First-principles data

At the r2SCAN level, CaAg (P4/mmm) shows an average volume per atom of 25.1 Å3/atom. Experimentally, CaAg (Cmcm) has a volume of 27.22 Å³/atom (diffraction).

At the PBE level, Mg₂PCl (P3m1) shows an average volume per atom of 22.0 Å3/atom.

At the PET-OMat-S (machine-learned potential) level, In2BrI (Amm2) shows an average volume per atom of 36.9 Å3/atom.

According to vdW-DF-cx, BiSbBr₆ (C2) has an average volume per atom of 35.1 Å3/atom.

According to SevenNet-0 (machine-learned potential), Na₈HfO₆ (R3̄) has an average volume per atom of 13.1 Å3/atom.

According to MACE-MPA-0 (machine-learned potential), ZnInAl₃ (P1̄) has an average volume per atom of 18.7 Å3/atom.

At the PBEsol level, CdSnHg₂Te₄ (P4/mmm) shows an average volume per atom of 28.0 Å3/atom.

According to PBEsol, Heusler TiRu2Al (Fm-3m) has an average volume per atom of 13.7 Å3/atom.

According to GFN1-xTB (tight binding), gamma-CuBr (F4̄3m) has an average volume per atom of 24.5 Å3/atom. In the lab, it shows a volume of 23.03 Å³/atom (diffraction).

At the PBEsol+D3(BJ)-ATM level, WSSe (R3m) shows an average volume per atom of 17.6 Å3/atom.

At the r2SCAN level, Zn3CdTeSe3 (R3m) shows an average volume per atom of 25.6 Å3/atom.

According to PBE, PtNiGeSi (P2₁/m) has an average volume per atom of 14.6 Å3/atom.

According to SevenNet-l3i5+D3(BJ) (machine-learned potential), CdCl₂ (P4̄m2) has an average volume per atom of 28.4 Å3/atom. Experimentally, CdCl2 (R-3m) has a volume of 24.94 Å³/atom (diffraction).

At the r²SCAN+D3(BJ) level, TiOCl (Pmmn) shows an average volume per atom of 16.0 Å3/atom. In experiments on it, the volume is 17.14 Å³/atom (diffraction).

At the PBE level, CaMgGe (F4̄3m) shows an average volume per atom of 26.1 Å3/atom.

At the SevenNet-0 (machine-learned potential) level, GeZnSnO₄ (Imma) shows an average volume per atom of 13.4 Å3/atom.

At the r2SCAN level, eta-MgZn₂ shows an average volume per atom of 16.0 Å3/atom. When MgZn2 (P63/mmc) is measured, the volume is 16.23 Å³/atom (diffraction).

According to r²SCAN+D3(BJ), ordered InSe₀.₇₅S₀.₂₅ (C2/m) has an average volume per atom of 28.9 Å3/atom.

According to PBEsol, MgCd2ZnS4 (P3m1) has an average volume per atom of 22.8 Å3/atom.

According to PBE, CrMnAlSb (P21) has an average volume per atom of 15.3 Å3/atom.

At the MACE-MPA-0 (machine-learned potential) level, orthorhombic LaScO₃ (Pnma) shows an average volume per atom of 13.5 Å3/atom. In the lab, it shows a volume of 13.31 Å³/atom (diffraction).

According to PBEsol, Hf3Si3N8 (Pm) has an average volume per atom of 13.3 Å3/atom.

According to PBEsol, xenotime-type ScAsO₄ has an average volume per atom of 11.5 Å3/atom.

At the MACE-MPA-0 (machine-learned potential) level, Al₂InNP₂ (Pm) shows an average volume per atom of 18.4 Å3/atom.

According to GFN1-xTB (tight binding), ordered Si₀.₆₂₅Ge₀.₃₇₅ (P4̄3m) has an average volume per atom of 22.8 Å3/atom.

According to PBEsol, GaB₂As₃ (Cmc2₁) has an average volume per atom of 16.2 Å3/atom.

At the PET-OMat-S (machine-learned potential) level, Na₂MoO₄ (Fd3̄m) shows an average volume per atom of 13.9 Å3/atom. When it is measured, the volume is 13.50 Å³/atom (298 K, diffraction).

According to PBEsol, Na₄CrSO₈ (Amm2) has an average volume per atom of 13.1 Å3/atom.

At the PBE level, SnPb₂Ge₈Si₃ (Cm) shows an average volume per atom of 26.1 Å3/atom.

According to PET-OMat-S (machine-learned potential), CdMg₃S₂Se₂ (Cmm2) has an average volume per atom of 25.7 Å3/atom.

According to MACE-MPA-0+D3(BJ) (machine-learned potential), Sc2TiSiO7 (Cm) has an average volume per atom of 12.4 Å3/atom.

At the EAM (force field) level, Ni₃Fe (Pmmn) shows an average volume per atom of 10.5 Å3/atom. Experiment gives Ni3Fe (Pm-3m) a volume of 11.14 Å³/atom (diffraction).